LDA+SOC run on TiNb2Mo (Fm-3m) finished: density of states within about 0.2 eV of the Fermi level = 1.510 states/eV per atom
PBEsol run on Al2SSe2 (I4_1md) finished: static permittivity = 7
r2SCANh+SOC run on niobium diarsenide (C2/m), (001) in-plane biaxial strain of +1.5% finished: volume = 18 Å³/atom; vs expt.: unstrained NbAs2 (C2/m): volume 18.01 Å³/atom (295 K, diffraction)
r2SCAN+D4 run on KLaO2 (P6_3/mmc) (remark: doubtful) finished: hole mass (harmonic mean over directions) = 1.800 m_e
GW (G0W0 from HSE06) run on NaRbS (P4_2/mmc) finished: calculated smallest direct gap = 3.796 eV
MACE-MPA-0 (machine-learned potential) run on RuAl7 (P2/m) finished: bulk modulus = 104 GPa
rVV10 run on dry ice (carbon dioxide), pressure: 2 GPa finished: calculated smallest direct gap = 6.675 eV
HSE06 run on FrRb2TaO4 (I-42m), in the unit cell of FrK2TaO4 finished: calculated smallest direct gap = 5.020 eV
HSE12 run on ZrPd2Mg (Fm-3m) (remark: doubtful) finished: mean Fermi velocity = 7.167 10⁵ m/s
HSE06 run on Zr6ZnAg (Pm-3) finished: volume = 21 Å³/atom
r2SCAN run on FeMn3B2 (Fmm2) finished: energy of formation = -0.1 eV/atom
r2SCAN run on In2Ga2NSb3 (P3m1), +2.4% shear strain between [11-20] and [0001] finished: density of states within about 0.2 eV of the Fermi level = 0.143 states/eV per atom, energy relative to the unstrained cell = 1.118 meV/atom, shear stress = 0.561 GPa